DFT results

hexagonal MnCoSi (#189) was studied in GGA-PBEsol, where its total magnetic moment per atom equals 1.10 μB per atom.
USn (Pm-3m) was studied in GGA-PBEsol, where its electronic DOS in a window of about ±0.2 eV centered on the Fermi energy equals 2.690 states/eV per atom, its mean carrier speed at the Fermi energy equals 1.443 10⁵ m/s, its spin polarisation near the Fermi level equals 69.30 %, its maximum atom-resolved spin moment equals 2.485 μ_B and its ΔE (vs. P4/mmm phase) equals 153.2 meV/atom.
Cu2Au6In (Immm) was studied in GGA-PBEsol, where its volume equals 16.3 Å3/atom.
Within r2SCAN+rVV10, monoclinic Ge2SnSe2Te2 (#12) (remark: doubtful: it includes the strain energy of another functional's geometry) is found to have a formation energy of -0.06 eV per atom.
hexagonal Zr3Ti3Sn2Pb (#189) was studied in GGA-PBEsol, where its electronic DOS in a window of about ±0.2 eV centered on the Fermi energy equals 0.654 states/eV per atom, its polycrystalline shear modulus in the Voigt-Reuss-Hill approximation equals 55.30 GPa, its aggregate Young's modulus Y (VRH) equals 143.7 GPa, its single-crystal elastic constant C11 equals 191.7 GPa, its single-crystal elastic constant C12 equals 84.15 GPa and its single-crystal elastic constant C13 equals 95.08 GPa.
Within GGA-PBEsol, orthorhombic Rh3Zn (#44) is found to have a volume of 13.4 Å3/atom.
Y3Pd3CdPb2 (Amm2) was studied in PET-OMat-S (machine-learned potential) (remark: without LO-TO splitting), where its highest phonon wavenumber at q = 0 (without LO–TO splitting) equals 150 cm^-1.
Within MACE-MPA-0 (machine-learned potential), monoclinic Sn4N5 (#12) is found to have a polycrystalline shear modulus in the Voigt-Reuss-Hill approximation of 47.23 GPa, an aggregate Young's modulus Y (VRH) of 125.8 GPa, a Poisson's ratio (Voigt–Reuss–Hill average) of 0.332, a polycrystalline longitudinal sound velocity of 5.090 km/s, a v_t (polycrystal) of 2.552 km/s and an elastic Debye temperature θ_D of 354.8 K.
cubic La3Au3Bi4 (#220) was studied in HSE06, where its calculated band gap equals 0.76 eV.
Within SCAN0, rhombohedral Rh4Sb4SeS3 (#146) (ε_biax = +3% in the (0001) plane) is found to have a calculated band gap of 2.06 eV.
Within r²SCAN, tetragonal HfTiGe2O8 (#82) (ε_biax = +1.6% in the (001) plane) (remark: doubtful: two programs disagree under PBEsol) is found to have a k (193 nm) of 1.211.
Within r²SCAN, tetragonal GaAl4N2P3 (#119) (uniaxially strained by +0.5% along [001]) is found to have a strain energy of 0.105 meV/atom and a σ (uniaxial, tension positive) of 0.470 GPa.
tetragonal MgBeSi2As4 (#82) (biaxially strained by -3% in the (001) plane, cell otherwise fixed) was studied in HSE06, where its calculated band gap equals 1.72 eV.
tetragonal MgAg2Zn (#123) was studied in RPA@r2SCAN, where its formation energy equals -0.12 eV per atom.
Within HISS, cubic Co11Si5 (#221) is found to have a calculated band gap of 0.00 eV.
rhombohedral BaAgZn2 (#166) was studied in r²SCAN, where its formation energy equals -0.21 eV per atom.
rhombohedral ZnAl2Se4 (#166) (ε_biax = +2% in the (0001) plane) was studied in HSE06+D3, where its electron effective mass equals 0.18 m₀.
Within HSE06, monoclinic Sr3WO6 (#12) is found to have a calculated direct gap E_g,dir of 4.634 eV and a hole effective mass (harmonic mean over directions) of 2.438 m₀.
Within r2SCAN+SOC, rhombohedral La6UO12 (#148) (ε_biax = +1.5% in the (0001) plane) is found to have a calculated direct gap E_g,dir of 2.119 eV.
monoclinic MgZn7O8 (#8) was studied in r²SCAN, where its shortest bond length from O to its first coordination sphere equals 1.959 angstrom and its longest center-to-vertex distance in the O coordination polyhedron equals 1.989 angstrom.
CrGa (P4/nmm) was studied in r²SCAN, where its volume equals 12.9 Å3/atom. Measurements on CrGa (R-3m) find a volume of 13.78 Å³/atom (diffraction).
Within r²SCAN, monoclinic La5Sn4 (#12) is found to have a volume of 33.0 Å3/atom. In the lab, La5Sn4 (Pnma) shows a volume of 32.83 Å³/atom (diffraction).
Within GGA-PBEsol, orthorhombic AuMnZrS4 (#74) is found to have an electronic DOS in a window of about ±0.4 eV centered on the Fermi energy of 0.418 states/eV per atom, a spin polarisation near the Fermi level of 2.34 % and a maximum atom-resolved spin moment of 3.184 μ_B.
simple cubic P (pressure: 10 GPa) was studied in rVV10, where its volume equals 14.0 Å3/atom. As measured, P (Cmce) at ambient pressure has a volume of 19.03 Å³/atom (293 K, diffraction).
Within HSE06, rhombohedral Ga2B2P3Sb (#160) is found to have a volume of 17.5 Å3/atom.
tetragonal Cs2HfBr5I (#107) was studied in LDA (remark: doubtful: it includes the strain energy of another functional's geometry), where its formation energy equals -1.92 eV per atom.
Within vdW-DF-cx, tetragonal LaVO4 (I41/amd) is found to have a volume of 15.2 Å3/atom. In the lab, LaVO4 (P21/c) shows a volume of 13.90 Å³/atom (293 K, diffraction).
Within SG4, orthorhombic Ca3SnF2 (#63) (remark: doubtful) is found to have an electron effective mass of 0.56 m₀.
Within SevenNet-l3i5 (machine-learned potential), cubic RhBiSe (#198) (ε_biax = +2% in the (111) plane) is found to have a strain energy of 6.716 meV/atom and a direction-averaged in-plane stress σ_ip (positive for tension) of 2.421 GPa.
orthorhombic Ti8SnGeN4O2 (#44) (ε_biax = -3.6% in the (001) plane) was studied in r²SCAN, where its volume equals 11.1 Å3/atom.
tetragonal FeNi9Cu2 (#123) (uniaxially strained by -2.4% along [001]) was studied in EAM (force field), where its volume equals 11.1 Å3/atom.
hexagonal V2CSb (#194) was studied in AM05, where its formation energy equals -0.35 eV per atom.